Simulation summary

When monoclinic HfS3 (P2_1/m) is calculated with GW (G0W0@r2SCAN), the computed lowest direct bandgap is 2.39 eV, the quasiparticle renormalization factor Z at the VBM is 0.77, the quasiparticle weight at the conduction band minimum is 0.79, the computed Eg^SOC is 2.34 eV and the computed minimum direct band gap with spin-orbit coupling is 2.37 eV. Experimentally, it has an optical gap of 2.8 eV (ZrSe3 type, optical absorption). Experimentally, HfS3 (monoclinic ZrSe3-type, P21/m) has a smallest direct gap of 2.3 eV (nanostructure, UV-vis-NIR absorption).
When trigonal SrNdIO6 (P-31c) is calculated with HSE06 hybrid DFT (remark: 4f levels left out), the computed lowest direct bandgap is 4.50 eV, the computed Eg^SOC is 4.50 eV and the computed minimum direct band gap with spin-orbit coupling is 4.50 eV.
When tetragonal Cs2MnBr2Cl4 (I4/mmm) is calculated with HSE06 hybrid DFT, the computed lowest direct bandgap is 1.68 eV.
When monoclinic CaCr2Se4 (P2/m) is calculated with HSE06 hybrid DFT, the computed lowest direct bandgap is 1.67 eV.
We ran GW (G0W0@r2SCAN) on monoclinic Bi2OS2 (C2/m) and found that its computed lowest direct bandgap is 2.27 eV, its quasiparticle renormalization factor Z at the VBM is 0.75, its quasiparticle weight at the conduction band minimum is 0.79, its computed Eg^SOC is 1.71 eV and its computed minimum direct band gap with spin-orbit coupling is 1.79 eV. In experiments on Bi2OS2 (tetragonal layered, CeOBiS2 type, P4/nmm), the band gap is 0.99 eV (powder, diffuse reflectance). In experiments on Bi2OS2 (P4/nmm), the optical gap is 0.99 eV (from a Tauc plot that assumes a direct transition, at an unstated temperature, by diffuse reflectance, on a powder).
When triclinic KTcH2F8 (P-1) is calculated with HSE06 hybrid DFT, the computed lowest direct bandgap is 2.40 eV.
We ran GW (G0W0@r2SCAN) on Ba3ZrTi2O9 (P-3m1) and found that its computed lowest direct bandgap is 4.05 eV, its quasiparticle renormalization factor Z at the VBM is 0.74, its quasiparticle weight at the conduction band minimum is 0.75, its computed Eg^SOC is 3.84 eV and its computed minimum direct band gap with spin-orbit coupling is 3.99 eV.
When rhombohedral Cs6SnCl8 (R-3) is calculated with r2SCAN+rVV10, the computed lowest direct bandgap is 4.14 eV and the computed Eg^SOC is 4.01 eV.
We ran HSE06 hybrid DFT on rhombohedral BaSnF6 (R-3) and found that its computed lowest direct bandgap is 7.85 eV, its computed Eg^SOC is 7.85 eV and its computed minimum direct band gap with spin-orbit coupling is 7.85 eV.
When cubic Ba2AlUS6 (Fm-3m) is calculated with HSE06 hybrid DFT, the computed lowest direct bandgap is 1.89 eV.
We ran HSE06 hybrid DFT on tetragonal RbLiCdSe2 (I-4m2) and found that its computed lowest direct bandgap is 2.47 eV and its computed Eg^SOC is 2.39 eV.
We ran r2SCAN+rVV10 on LiPbPaS4 (Imma) and found that its computed lowest direct bandgap is 1.36 eV and its computed Eg^SOC is 1.14 eV.
When monoclinic Rb3AsBr6 (P2_1/c) is calculated with HSE06 hybrid DFT, the computed lowest direct bandgap is 3.93 eV and the computed Eg^SOC is 3.77 eV.
When hexagonal BaThN2 (P6_3/mmc) is calculated with HSE06 hybrid DFT, the computed lowest direct bandgap is 1.49 eV, the computed Eg^SOC is 1.17 eV and the computed minimum direct band gap with spin-orbit coupling is 1.22 eV.
We ran HSE06 hybrid DFT on trigonal Cs3PuNb2O8 (P-3m1) and found that its computed lowest direct bandgap is 3.52 eV.
We ran HSE06 hybrid DFT on trigonal Ba4Ta2O9 (P-3c1) and found that its computed lowest direct bandgap is 5.33 eV, its computed Eg^SOC is 5.20 eV and its computed minimum direct band gap with spin-orbit coupling is 5.33 eV.